DFT results

DFT-HSE06 run on Cd1 Cu2 S4 Si1 (Pmn2₁) finished: calculated smallest direct band-gap energy Eg,dir = 2.38 eV; vs experiment: band gap = 2.45 eV (orthorhombic)
diffusion Monte Carlo on cohesion (with LDA's fixed nodes, against r²SCAN+rVV10) run on SiSe2 (P21/c) finished: cohesive energy correction ΔE_coh from diffusion quantum Monte Carlo = -0.14 eV per atom
DFT-r2SCAN run on Ga3 O1 Ti5 (P6₃/mcm) finished: calculated bandgap energy = 0.00 eV
DFT-r2SCAN run on CrB-type TaB finished: mean atomic volume = 11.2 Å^3/atom; vs experiment: volume = 11.21 Å³/atom (diffraction)
r²SCAN+rVV10 run on As4 Ca3 U1 (I4/mmm), (100)-oriented surface finished: surface energy σ = 0.72 J/m^2
r²SCAN+rVV10 run on alpha-ScO(OH) finished: mean atomic volume = 9.8 Å^3/atom
DFT-r2SCAN run on Ti2Si (I4/mcm), (211) surface finished: surface energy σ = 2.30 J/m^2
DFT-r2SCAN run on Mn3C2 (R-3c) finished: enthalpy of formation = -0.01 eV per atom